Simulation summary

Calculations on the cuprite Cu2O(111) surface (10.0 Å film) with DFT-LDA yield a CBM depth below vacuum of 4.76 eV. In the lab, Cu2O (cuprite, Pn-3m) shows an electron affinity of 3.1 eV (300 K, approximate value). With GGA-PBEsol, we obtain for HfW3O8 in C2/m an average distance from W to its 6 nearest neighbors of 2.014 angstrom. With GGA-PBE, we obtain for the TaNbC(11-20) surface in P3m1 (7.8 Å film) (remark: doubtful: it includes the strain energy of another functional's geometry) a specific surface energy of 3.21 J/m². With rev-vdW-DF2, we obtain for Nb6AlAu in Pm-3 (remark: doubtful) an average DOS within approximately ±0.4 eV of the Fermi level of 1.296 states/eV per atom. With MACE-MPA-0 (machine-learned potential), we obtain for the ZrTa2C3(001) surface in I4/mmm (13.5 Å film) a specific surface energy of 2.09 J/m². Calculations on the Fe_{Ga} defect (site 1 of 2) in InGa2N3 in P63mc (1 in 12) with GGA-PBE yield a net μ_spin per cell of 5 μ_B and a maximum atom-resolved spin moment of 3.441 μ_B. With GGA-PBEsol, we obtain for the Mn_{Ag} defect in delafossite AgRhO2 in R-3m (25% Mn) (remark: doubtful: the moment doesn't fit the electron count, so bands are partly filled on this k-mesh) a computed HOMO-LUMO gap of 0.000 eV. Calculations on the GdPt3(111) surface in Pm-3m (11.8 Å film) with r²SCAN yield a specific surface energy of 1.64 J/m². Calculations on the neutral Vac_{Al} defect (next to 1 In and 3 Se) in a sheet of Al2InGaSe4 (32-atom cell) with GGA-PBE yield a work function of 5.70 eV. Calculations on α-V2O5 in Pmmn with GGA-PBEsol yield a computed minimum vertical band gap of 2.029 eV. In the lab, it shows a smallest direct gap of 2.3 eV (powder, diffuse reflectance). Calculations on Sc2InAlN4 in C2/m with GGA-PBE yield an atomic volume of 11.1 Å3/atom. With GGA-PBE, we obtain for Na2AgSb in Cmcm a computed energy band gap of 0.63 eV. With GGA-PBE, we obtain for the Sn_{In} defect in Sc3InN4 in C2/m (1 in 4) an a-axis length of 14.04 angstrom, a length of lattice vector b of 3.228 angstrom, a c-axis length of 10.64 angstrom, an average nearest-neighbor distance at the 6-coordinate dopant site of 2.256 angstrom and a relative variation of the volume per atom of -0.419 %. With DFT-LDA, we obtain for a two-dimensional crystal of Bi2Te3 in R-3m (2 layers) a CBM depth below vacuum of 4.64 eV. Experimentally, Bi2Te3 (R-3m) has an electron affinity of 5.2 eV. With DFT-LDA, we obtain for the neutral Vac_{Ge} defect (site 3 of 4) in Si3Ge5 in Pmm2 (under +0.75% of biaxial strain in the (100) plane ({110} on the underlying cubic axes), 32-atom cell, Ge-rich) (remark: doubtful) a formation enthalpy of 3.37 eV. With SevenNet-0 (machine-learned potential), we obtain for SnSiO4 in C2221 an atomic volume of 17.8 Å3/atom.